First-principles data

## monoclinic Na$_{3}$NiO$_{4}$ (P2/c)
r2SCAN+U results
remark: the magnetic order is undecided
magnetic moment: 0.12 μB per atom

## triclinic K$_{6}$U$_{2}$Mo$_{4}$O$_{21}$ (P$\bar{1}$)
r2SCAN+rVV10 results
magnetic moment: 0.00 μB per atom

## orthorhombic CoO (Cmc2$_{1}$)
r2SCAN+U results
magnetic moment: 0.00 μB per atom

## SnRu2U (Fm-3m)
DFT-PBE results
magnetic moment: 0.50 μB per atom

## orthorhombic Co$_{5}$Ni$_{2}$P (Cmcm)
DFT (r2SCAN) results
magnetic moment: 1.15 μB per atom

## tetragonal Ba$_{2}$SrWO$_{6}$ (I4/m)
r2SCANh results
magnetic moment: 0.00 μB per atom

## orthorhombic PON (P2$_{1}$2$_{1}$2$_{1}$)
DFT (r2SCAN) results
magnetic moment: 0.00 μB per atom

## rhombohedral LaThS$_{2}$ (R$\bar{3}$m)
DFT (r2SCAN) results
magnetic moment: 0.00 μB per atom

## tetragonal Mn$_{3}$AlH (P4mm)
DFT (r2SCAN) results
magnetic moment: 0.00 μB per atom

## SrMnNiAs2 (P4/nmm)
DFT (r2SCAN) results
magnetic moment: 0.00 μB per atom

## NaMn3O4 (I-4)
r2SCAN+U results
magnetic moment: 0.00 μB per atom

## tetragonal GdRhH$_{2}$ (P4/mmm)
DFT (r2SCAN) results
magnetic moment: 1.82 μB per atom

## tetragonal Tl$_{2}$ZnBr$_{4}$ (P4$_{2}$/nnm)
r2SCAN+rVV10 results
magnetic moment: 0.00 μB per atom

## monoclinic Ba$_{2}$BC$_{2}$N$_{2}$(CN) (P2$_{1}$/m)
DFT (r2SCAN) results
magnetic moment: 0.00 μB per atom

## monoclinic RbCaLuSe$_{3}$ (P2$_{1}$/m)
r2SCAN+rVV10 results
magnetic moment: 0.00 μB per atom

## cubic perovskite BaSiO3 (Pm-3m)
DFT (r2SCAN) results
magnetic moment: 0.00 μB per atom

## rhombohedral PbMgO$_{3}$ (R$\bar{3}$)
DFT (r2SCAN) results
magnetic moment: 0.00 μB per atom

## monoclinic Sr$_{3}$Cr$_{2}$O$_{8}$
r2SCAN+U results
magnetic moment: 0.00 μB per atom
lab value: saturation moment per atom 0.1515 μB (monoclinic, orbitally ordered, single crystal, in a saturating field, 1.5 K, pulsed high-field magnetisation)

## triclinic LiB$_{2}$O$_{3}$ (P$\bar{1}$)
DFT (r2SCAN) results
magnetic moment: 0.00 μB per atom

## triclinic TlPt$_{2}$O$_{4}$ (P$\bar{1}$)
DFT (r2SCAN) results
magnetic moment: 0.00 μB per atom

## triclinic Tl$_{3}$Ge$_{2}$F$_{11}$ (P$\bar{1}$)
DFT (r2SCAN) results
magnetic moment: 0.00 μB per atom

## orthorhombic Ba$_{2}$Cu$_{4}$Th$_{3}$S$_{10}$ (Fmm2)
DFT (r2SCAN) results
magnetic moment: 0.00 μB per atom

## triclinic CaBe$_{2}$(BO$_{3}$)$_{2}$ (P$\bar{1}$)
DFT (r2SCAN) results
magnetic moment: 0.00 μB per atom

## tetragonal RbCdBr$_{3}$ (P4/mbm)
DFT (r2SCAN) results
magnetic moment: 0.00 μB per atom

## tetragonal LaTeCl (P4/nmm)
r2SCAN+rVV10 results
magnetic moment: 0.00 μB per atom

## monoclinic ScNbI$_{7}$ (C2/m)
r2SCAN+rVV10 results
magnetic moment: 0.00 μB per atom

## hexagonal Li$_{5}$ON (P$\bar{6}$m2)
DFT (r2SCAN) results
magnetic moment: 0.00 μB per atom

## buetschliite (K$_{2}$Ca(CO$_{3}$)$_{2}$)
r2SCANh results
magnetic moment: 0.00 μB per atom

## hexagonal PaU$_{2}$Se$_{6}$ (P$\bar{6}$2m)
hybrid DFT (HSE06) results
magnetic moment: 0.56 μB per atom

## NaAlMoO5 (C2/c)
DFT-PBE results
magnetic moment: 0.00 μB per atom

## LaPaN3 (C2/m)
DFT (r2SCAN) results
magnetic moment: 0.00 μB per atom

## orthorhombic K$_{2}$SO$_{4}$ (Pnma)
DFT (r2SCAN) results
magnetic moment: 0.00 μB per atom